InBa2O3Br (P4/nmm), biaxially strained by +2% in the (001) plane by GGA-PBEsol (remark: without LO-TO splitting) => ω_max(Γ) 580 1/cm
InTi3N (Pmmm) by GGA-PBEsol (remark: without LO-TO splitting) => ω_max(Γ) 689 1/cm
Hg2AsI2 (P-1), lattice parameters set to Hg2SbI2 values by rVV10 (remark: without LO-TO splitting) => ω_max(Γ) 221 1/cm
PtTiS3Se (P3m1), biaxially strained by +1.6% in the (0001) plane, cell otherwise fixed by rVV10 (remark: without LO-TO splitting) => ω_max(Γ) 310 1/cm
D022 TaNi3 (I4/mmm), -3.6% biaxial strain in the (001) plane, other dimensions held by PET-OMat-S (machine-learned potential) (remark: without LO-TO splitting) => ω_max(Γ) 289 1/cm
Zn3AgLa2 (Cm) by SevenNet-l3i5 (machine-learned potential) (remark: without LO-TO splitting) => ω_max(Γ) 145 1/cm
TaInO4 (Cmmm) by MACE-MPA-0 (machine-learned potential) (remark: without LO-TO splitting) => ω_max(Γ) 753 1/cm [experiment: TaInO4 (P2/c): highest zone-centre phonon 829 cm⁻¹ (powder, Raman scattering)]
Zn2MgTe3 (P3m1) by PET-OMat-S (machine-learned potential) (remark: without LO-TO splitting) => ω_max(Γ) 264 1/cm